{"formula": "Cs2TiI3Cl3", "sg": "Fmm2", "xc": "HSE06", "volume [Å³ per atom]": 39.9}
{"formula": "Se₃Ta₂", "sg": "P2₁/m, #11", "case": "biaxially strained by -3% in the (001) plane", "xc": "r2SCAN", "volume [Å³ per atom]": 19.6}
{"formula": "MnPRb", "sg": "P4/nmm, #129", "xc": "PBEsol", "volume [Å³ per atom]": 26.6}
{"formula": "CdGaMgTi", "sg": "Pmmm, #47", "case": "biaxially strained by -0.5% in the (010) plane", "xc": "LDA", "volume [Å³ per atom]": 16.8}
{"formula": "C₁₀H₁₀FeN₄O₁₀", "sg": "P-1, #2", "case": "pressure: 4.5 GPa", "xc": "rVV10", "volume [Å³ per atom]": 8.4, "lab value": "C10H10FeN4O10 (P-1) at ambient pressure: volume 10.39 Å³/atom (298 K, diffraction)"}
{"formula": "Rh₈V", "sg": "I4/mmm, #139", "xc": "PET-OMat-S (machine-learned potential)", "volume [Å³ per atom]": 13.9}
{"formula": "NiRuF6", "sg": "P312", "xc": "MACE-MPA-0 (machine-learned potential)", "volume [Å³ per atom]": 12.1}
{"formula": "Bi₄InSe₇", "sg": "P-3m1, #164", "xc": "GFN1-xTB (tight binding)", "volume [Å³ per atom]": 25.4}
{"formula": "BiPd₈Sn₂", "sg": "C2/m, #12", "xc": "SevenNet-0 (machine-learned potential)", "volume [Å³ per atom]": 17.4}
{"formula": "Cd₃Mg₃S₃Se₂Te", "sg": "Cm, #8", "xc": "SevenNet-l3i5 (machine-learned potential)", "volume [Å³ per atom]": 27.6}
{"formula": "AgF₆Ru", "sg": "P-31c, #163", "case": "pressure: 5 GPa", "xc": "PBEsol", "volume [Å³ per atom]": 12.6}
{"formula": "orthorhombic-I HfO₂", "case": "+1% axial strain in the [100] direction", "xc": "r2SCAN", "volume [Å³ per atom]": 11.0, "lab value": "unstrained HfO2 (Pbca): volume 11.04 Å³/atom (diffraction)"}
{"formula": "CdSSe₅Zn₅", "sg": "P3m1, #156", "xc": "PBEsol", "volume [Å³ per atom]": 22.7}
{"formula": "AgMoPd₄", "sg": "Pmmm, #47", "case": "biaxially strained by +1.2% in the (010) plane", "xc": "EAM (force field)", "volume [Å³ per atom]": 15.7}
{"formula": "CaTiN2O8", "sg": "P-3", "xc": "PBEsol", "volume [Å³ per atom]": 10.1}
{"formula": "Sc3Co4Hg", "sg": "R-3m", "xc": "PBEsol", "volume [Å³ per atom]": 14.4}
{"formula": "ZrPt2S4Se2", "sg": "P3m1", "xc": "r2SCAN+rVV10", "volume [Å³ per atom]": 20.9}
{"formula": "Cd₃S₂Se", "sg": "R3m, #160", "xc": "PBEsol", "volume [Å³ per atom]": 25.8}
{"formula": "Ga₄S₃Te", "sg": "Pm, #6", "xc": "HSE06+D3", "volume [Å³ per atom]": 24.5}
{"formula": "CrN₅Ti₃V", "sg": "R3m, #160", "case": "biaxially strained by +1% in the (0001) plane", "xc": "PET-OMat-S (machine-learned potential)", "volume [Å³ per atom]": 9.4}
{"formula": "Se₂Sn₂TiZr", "sg": "P4mm, #99", "case": "pressure: 4 GPa", "xc": "PBEsol", "volume [Å³ per atom]": 19.8}
{"formula": "GeMn₁₆Sn", "sg": "C2/m, #12", "case": "+2.4% axial strain in the [010] direction", "xc": "r2SCAN", "volume [Å³ per atom]": 11.3}
{"formula": "Ca₂NbO₆Sc", "sg": "Fm-3m, #225", "xc": "PBEsol", "volume [Å³ per atom]": 12.7}
{"formula": "As₄Ca₂HgMg", "sg": "I-4m2, #119", "xc": "PBEsol", "volume [Å³ per atom]": 21.8}